Calculated properties

formula  space group  system  method  remark  result  experiment
W4S5Se3  P3m1  at 0.5 GPa  HSE06+D3(BJ)  -  computed direct band gap 1.281 eV  -
HgCd3Te4  R3m  under an applied pressure of 1 GPa  HSE12  -  computed bandgap 1.26 eV  Cd0.75Hg0.25Te (alloy, F-43m): optical gap 1.15 eV (film, electrodeposited as x = 0.72, annealed at 300 C with Hg loss, optical absorption)
In2ZnHfLi2  I4mm  -  r2SCAN+SOC  -  average DOS within approximately ±0.4 eV of the Fermi level 0.339 states/eV per atom; Li2HfZn3–Li2HfIn3 mixing energy (P4/mmm endmembers as reference) -3.831 meV atom⁻¹  -
MgCdO2  R3m  -  LAK  -  formation energy -2.07 eV per atom  -
HfPd3Zn2  P4/mmm  -  GAM  -  formation energy -0.53 eV per atom  -
W3TaHf4Si4  I-42m  biaxially strained by -1.5% in the (001) plane  GGA-PBEsol  -  lowest q = 0 optical phonon frequency ν_opt (minus sign if imaginary) -34.85 cm^-1  -
AlGa3InN5  R3m  (0001) biaxial strain, ε_∥ = +1.6%, ε_⊥ = 0  rVV10  -  computed direct band gap 0.706 eV  -
silicon carbide (SiC)  P3m1  -1.5% uniaxial strain parallel to [11-20]  PET-OMAD-S (machine-learned potential)  -  average volume per atom 10.2 Å3/atom  unstrained SiC (R3m): volume 10.33 Å³/atom (diffraction)
MoWSe4  Cm  under an applied pressure of 4 GPa  GFN1-xTB (tight binding)  -  lowest q = 0 optical phonon frequency ν_opt (minus sign if imaginary) 89.84 cm^-1  -
InHSe  P-1  -  HSE06+D3(BJ)  -  lowest q = 0 optical phonon frequency ν_opt (minus sign if imaginary) 40.06 cm^-1  -
barium zinc oxysulfide (BaZnOS)  P6_3mc  -  HISS+SOC  -  computed direct band gap 4.130 eV  -
Ba4Si2Se3S5  P1  -  SevenNet-l3i5 (machine-learned potential)  -  transverse acoustic velocity v_T in polycrystalline form 1.546 km/s; Debye temperature derived from elastic moduli 167.1 K  -
AgTi  Pmma  biaxially strained by -2.4% in the (010) plane  r²SCAN  -  average volume per atom 16.8 Å3/atom  unstrained AgTi (P4/mmm): volume 17.17 Å³/atom (diffraction)
Mo4Nb2TaTi  R-3m  -  rVV10  doubtful: it includes the strain energy of another functional's geometry  formation energy -0.10 eV per atom  -
Al3CuNiRu  Amm2  -  MACE-MPA-0 (machine-learned potential)  -  bulk elastic modulus 146 GPa  -
Ga6HfZr  P4/mmm  -  PET-OMat-S (machine-learned potential)  -  average volume per atom 17.4 Å3/atom  -